Calculated properties

Calculations on PdNi₃Al₄ (space group P4/mmm) with optB88-vdW yield a volume of 12.9 Å³ per atom.
Calculations on Cd₃ZnS₃Se (space group R3m) (+2.4% isotropic strain within the (101̄0) plane) with PBEsol+D3 yield a volume of 23.6 Å³ per atom.
With GGA-PBEsol, we obtain for ferroelectric orthorhombic HfO₂ (+3% isotropic strain within the (001) plane) a volume of 11.4 Å³ per atom. As measured, unstrained HfO2 (P21/c) has a volume of 11.53 Å³/atom (diffraction).
With PET-MAD-S 1.6+D3(BJ) (machine-learned potential), we obtain for zinc blende ZnS (space group F4̄3m) a volume of 19.3 Å³ per atom. Experimentally, ZnS (F-43m) has a volume of 19.84 Å³/atom (diffraction).
Calculations on In₂Ga₂SSe₃ (space group P3m1) with r2SCAN+D3(BJ) yield a volume of 26.2 Å³ per atom.
Calculations on Sc2InAlO6 (space group R3) with MS2 yield a volume of 11.1 Å³ per atom.
With PET-OMat-S+D3(BJ) (machine-learned potential), we obtain for Ga3NSe3 (space group P-62m) (at 4.5 GPa) a volume of 21.9 Å³ per atom.
With GGA-PBE, we obtain for anatase-type SnO2 (space group I41/amd) a volume of 14.2 Å³ per atom. In the lab, SnO2 (P42/mnm) shows a volume of 11.92 Å³/atom (diffraction).
Calculations on ordered SnS₀.₅Se₀.₅ (space group P4/mmm) ([100] axis strained uniaxially by -0.8%) with r²SCAN yield a volume of 25.8 Å³ per atom.
Calculations on HfSi5N8 (space group Pm) with PET-OMat-S (machine-learned potential) yield a volume of 11.6 Å³ per atom.
With GGA-PBEsol, we obtain for cubic CoSe₂ a volume of 15.7 Å³ per atom. Experiment gives CoSe2 (Pa-3) a volume of 16.76 Å³/atom (diffraction).
Calculations on Mo₂RhPt (space group Pmm2) (+0.8% isotropic strain within the (100) plane) with GGA-PBEsol yield a volume of 14.8 Å³ per atom.
With MACE-MPA-0 (machine-learned potential), we obtain for ordered Sc₀.₅In₀.₅N (space group R3̄m) (-1% isotropic strain within the (101̄0) plane) a volume of 12.0 Å³ per atom.
With PET-MAD-S 1.6 (machine-learned potential), we obtain for MgGeN₂ (space group R3̄m) ([0001] axis strained uniaxially by +1.6%) a volume of 9.5 Å³ per atom.
Calculations on CsRbSn2Cl6 (space group P4/mmm) with PET-OMat-S (machine-learned potential) yield a volume of 35.5 Å³ per atom.
With Tersoff (force field), we obtain for ordered Si₀.₁₂₅Ge₀.₈₇₅ (space group Pmm2) (+0.5% isotropic strain within the (001) plane) a volume of 22.4 Å³ per atom.
Calculations on Si₄Ge₃C (space group P4̄3m) ([111] axis strained uniaxially by -0.5%) with GFN1-xTB (tight binding) yield a volume of 19.4 Å³ per atom.
With rev-vdW-DF2, we obtain for ordered MoSe₁.₇₅Te₀.₂₅ (space group Cm) ([001] axis strained uniaxially by +1%) a volume of 21.3 Å³ per atom.
Calculations on ordered GaAs₀.₅Sb₀.₅ (space group P3m1) with r2SCAN+D4 yield a volume of 25.5 Å³ per atom.
Calculations on Cd3HgSTe3 (space group Pm) (+0.5% biaxial strain in the (100) plane) with PET-OMAD-S (machine-learned potential) yield a volume of 32.0 Å³ per atom.
Calculations on In3Ga2Sb5 (space group R3m) (-2% biaxial strain in the (0001) plane) with MACE-MPA-0 (machine-learned potential) yield a volume of 32.7 Å³ per atom.
Calculations on In₂B₄N₅P (space group P3m1) with r2SCAN+rVV10 yield a volume of 11.2 Å³ per atom.
With PET-OMat-S (machine-learned potential), we obtain for ordered Cd₀.₅Zn₀.₅O (space group P3m1) (+1.5% isotropic strain within the (0001) plane) a volume of 14.9 Å³ per atom.
With LDA, we obtain for Ba₂TiSbS₆ (space group P3̄m1) a volume of 23.2 Å³ per atom.